Simulation summary

Formula	Symmetry	Case	measured	Functional	Remark	Result
GaAlNP	Pmm2	-	-	PET-OMat-S (machine-learned potential)	-	G_VRH 65.77 GPa; VRH Young's modulus 164.7 GPa
PdNiSi2	Pmn21	-	-	PET-OMat-S (machine-learned potential)	-	G_VRH 55.54 GPa; VRH Young's modulus 148.3 GPa; VRH Poisson's ratio 0.335; longitudinal acoustic velocity (polycrystalline average) 5.767 km/s; transverse wave speed c_T in a polycrystalline solid 2.871 km/s; Debye temperature from elastic constants 401.5 K
InAs	P63mc	on the lattice of InSb	unstrained InAs (F-43m): shear modulus = 29.5 GPa (isotropic average of measured elastic constants), Young's modulus = 76 GPa (polycrystal)	PET-OMat-S+D3(BJ) (machine-learned potential)	-	G_VRH 21.52 GPa; VRH Young's modulus 45.58 GPa; single-crystal elastic constant C11 47.29 GPa; single-crystal elastic constant C12 4.45 GPa; single-crystal elastic constant C13 -0.48 GPa; single-crystal elastic constant C33 53.48 GPa
Fe2CoPd	P-6m2	-	-	SevenNet-0 (machine-learned potential)	-	G_VRH 34.48 GPa; VRH Young's modulus 97.32 GPa; single-crystal elastic constant C11 203.6 GPa; single-crystal elastic constant C12 171.8 GPa; single-crystal elastic constant C13 132.1 GPa; single-crystal elastic constant C33 409.6 GPa
HgTe	F-43m	-	shear modulus = 14.7 GPa, Young's modulus = 39.4 GPa (290 K, Hill average from single-crystal stiffnesses), C11 = 54.1 GPa (300 K), C12 = 38.1 GPa (zincblende, 290 K), C44 = 21.1 GPa (zinc blende, 300 K), Poisson's ratio = 0.35 (290 K, Hill average from single-crystal stiffnesses)	PBE	-	G_VRH 13.06 GPa; VRH Young's modulus 34.81 GPa; single-crystal elastic constant C11 44.40 GPa; single-crystal elastic constant C12 29.61 GPa; single-crystal elastic constant C44 19.12 GPa; VRH Poisson's ratio 0.332
Mg3CuO4	Pm-3m	on the lattice of Mg3CdO4	-	MACE-MPA-0 (machine-learned potential)	-	G_VRH 55.19 GPa; VRH Young's modulus 136.3 GPa; single-crystal elastic constant C11 115.7 GPa; single-crystal elastic constant C12 70.47 GPa; single-crystal elastic constant C44 98.79 GPa; VRH Poisson's ratio 0.234
CaTiO2Se	P4/mmm	-	-	MACE-MPA-0 (machine-learned potential)	-	G_VRH 56.52 GPa; VRH Young's modulus 142.8 GPa; single-crystal elastic constant C11 278.8 GPa; single-crystal elastic constant C12 114.4 GPa; single-crystal elastic constant C13 23.80 GPa; single-crystal elastic constant C33 128.6 GPa
HfZrSnS6	P3m1	-	-	PET-OMAD-S+D3(BJ) (machine-learned potential)	-	G_VRH 30.66 GPa; VRH Young's modulus 75.66 GPa; single-crystal elastic constant C11 138.1 GPa; single-crystal elastic constant C12 32.16 GPa; single-crystal elastic constant C13 18.36 GPa; single-crystal elastic constant C33 56.15 GPa
MgSeO4	Cmcm	on the lattice of MnSeO4	-	PBEsol	-	G_VRH 34.96 GPa; VRH Young's modulus 82.98 GPa; VRH Poisson's ratio 0.187; longitudinal acoustic velocity (polycrystalline average) 5.052 km/s; transverse wave speed c_T in a polycrystalline solid 3.135 km/s
HfZrN2F2	P-4m2	-	-	PET-MAD-S 1.6 (machine-learned potential)	-	G_VRH 72.90 GPa; VRH Young's modulus 197.2 GPa; single-crystal elastic constant C11 319.0 GPa; single-crystal elastic constant C12 243.2 GPa; single-crystal elastic constant C13 106.9 GPa; single-crystal elastic constant C33 453.5 GPa
ScSb3SeTe5	Cm	-	-	MACE-MPA-0+D3(BJ) (machine-learned potential)	doubtful: it relaxed to a cell whose proportions differ from the given one's by over 8%	G_VRH 17.29 GPa; VRH Young's modulus 44.30 GPa; VRH Poisson's ratio 0.281; longitudinal acoustic velocity (polycrystalline average) 2.933 km/s; transverse wave speed c_T in a polycrystalline solid 1.619 km/s; Debye temperature from elastic constants 176.1 K
In4GaAlN6	Cm	-	-	GFN1-xTB (tight binding)	-	G_VRH 33.22 GPa; VRH Young's modulus 87.96 GPa
NiAl	Pm-3m	on the lattice of PdAl	NiAl (Pm-3m): Poisson's ratio = 0.31 (single crystal, aggregate average of measured single-crystal constants); unstrained NiAl (Pm-3m): Young's modulus = 193 GPa (polycrystal, 295 K), C11 = 211.5 GPa (single crystal); unstrained NiAl (B2, Pm-3m): shear modulus = 71.5 GPa (298 K); unstrained NiAl (Pm-3m): C12 = 135.4 GPa (single crystal), C44 = 116 GPa	PET-OMat-S (machine-learned potential)	-	G_VRH 36.53 GPa; VRH Young's modulus 91.30 GPa; single-crystal elastic constant C11 84.53 GPa; single-crystal elastic constant C12 48.95 GPa; single-crystal elastic constant C44 58.88 GPa; VRH Poisson's ratio 0.250
spinel Sn3N4	-	-	shear modulus = 64 GPa (γ, spinel, nanoindentation)	PBEsol	-	G_VRH 98.35 GPa; VRH Young's modulus 248.9 GPa; single-crystal elastic constant C11 263.6 GPa; single-crystal elastic constant C12 133.2 GPa; single-crystal elastic constant C44 129.6 GPa
Pt2Pd2GeSi3	Pm	-	-	PET-OMAD-S (machine-learned potential)	-	G_VRH 59.14 GPa; VRH Young's modulus 158.4 GPa
Cd2HgS3	Imm2	-	-	Stillinger-Weber (force field)	-	G_VRH 35.19 GPa; VRH Young's modulus 89.09 GPa; VRH Poisson's ratio 0.266; longitudinal acoustic velocity (polycrystalline average) 4.365 km/s; transverse wave speed c_T in a polycrystalline solid 2.466 km/s; Debye temperature from elastic constants 279.5 K
MoZrN2	Pnnm	-	-	PET-MAD-S 1.6 (machine-learned potential)	-	G_VRH 154.1 GPa; VRH Young's modulus 390.6 GPa; VRH Poisson's ratio 0.268; longitudinal acoustic velocity (polycrystalline average) 7.809 km/s; transverse wave speed c_T in a polycrystalline solid 4.399 km/s; Debye temperature from elastic constants 650.8 K
cubic InP	F-43m	-	shear modulus = 33 GPa, Young's modulus = 92 GPa (zincblende, single crystal, 300 K, any direction within (111) plane, derived from measured elastic constants, ultrasound velocity), C11 = 102 GPa (zincblende), C12 = 57.6 GPa (single crystal, 298 K), C44 = 44.2 GPa (zinc blende, 300 K)	PBE+D3(BJ)	-	G_VRH 31.78 GPa; VRH Young's modulus 82.03 GPa; single-crystal elastic constant C11 92.48 GPa; single-crystal elastic constant C12 51.74 GPa; single-crystal elastic constant C44 42.82 GPa
GeSi4C5	P3m1	-	-	PET-MAD-S 1.6 (machine-learned potential)	-	G_VRH 170.2 GPa; VRH Young's modulus 399.0 GPa; single-crystal elastic constant C11 456.0 GPa; single-crystal elastic constant C12 101.6 GPa; single-crystal elastic constant C13 51.35 GPa; single-crystal elastic constant C33 504.6 GPa
InAlO3	R32	-	-	MACE-MPA-0 (machine-learned potential)	-	G_VRH 86.38 GPa; VRH Young's modulus 224.4 GPa; single-crystal elastic constant C11 331.6 GPa; single-crystal elastic constant C12 156.4 GPa; single-crystal elastic constant C13 109.3 GPa; single-crystal elastic constant C33 277.5 GPa
Na3BiO4	I-42m	-	-	PET-OMat-S (machine-learned potential)	-	G_VRH 15.91 GPa; VRH Young's modulus 42.19 GPa; single-crystal elastic constant C11 51.35 GPa; single-crystal elastic constant C12 34.35 GPa; single-crystal elastic constant C13 35.02 GPa; single-crystal elastic constant C33 52.94 GPa
rock-salt SnTe	Fm-3m	-	shear modulus = 20.8 GPa (isotropic average of measured elastic constants), Young's modulus = 51.2 GPa (ultrasonic pulse echo), C11 = 112.5 GPa (298 K), C12 = 2.1 GPa (298 K), C44 = 11.72 GPa (298 K), Poisson's ratio = 0.267 (isotropic average of measured elastic constants)	r2SCAN	-	G_VRH 30.59 GPa; VRH Young's modulus 74.54 GPa; single-crystal elastic constant C11 126.7 GPa; single-crystal elastic constant C12 2.83 GPa; single-crystal elastic constant C44 18.26 GPa; VRH Poisson's ratio 0.218
ScTi3N4	Pm-3m	-	-	PET-OMat-S (machine-learned potential)	-	G_VRH 164.4 GPa; VRH Young's modulus 404.3 GPa; single-crystal elastic constant C11 491.8 GPa; single-crystal elastic constant C12 128.1 GPa; single-crystal elastic constant C44 153.7 GPa
w-InN	-	-	C12 = 104 GPa (wurtzite, 300 K); InN (P63mc): C11 = 225 GPa (film, grazing-incidence inelastic x-ray scattering), C13 = 108 GPa (film, grazing-incidence inelastic x-ray scattering), C33 = 265 GPa (film, grazing-incidence inelastic x-ray scattering)	PBE	doubtful	G_VRH 52.25 GPa; VRH Young's modulus 137.2 GPa; single-crystal elastic constant C11 198.8 GPa; single-crystal elastic constant C12 95.04 GPa; single-crystal elastic constant C13 76.38 GPa; single-crystal elastic constant C33 207.9 GPa